First-principles data

Calculations on PdCo2Mn in P4mm with DFT (PBEsol) (remark: without LO-TO splitting) yield a top zone-centre optical mode of 267 cm-1. Experimentally, SnCo2Mn (Fm-3m) has a net moment of 1.26 μB/atom (at 5 K, by SQUID magnetometry, on a polycrystal). Calculations on Heusler SnCo2Mn (+3% (001) biaxial strain) with MN15-L yield a magnetic moment of 1.5 μB/atom.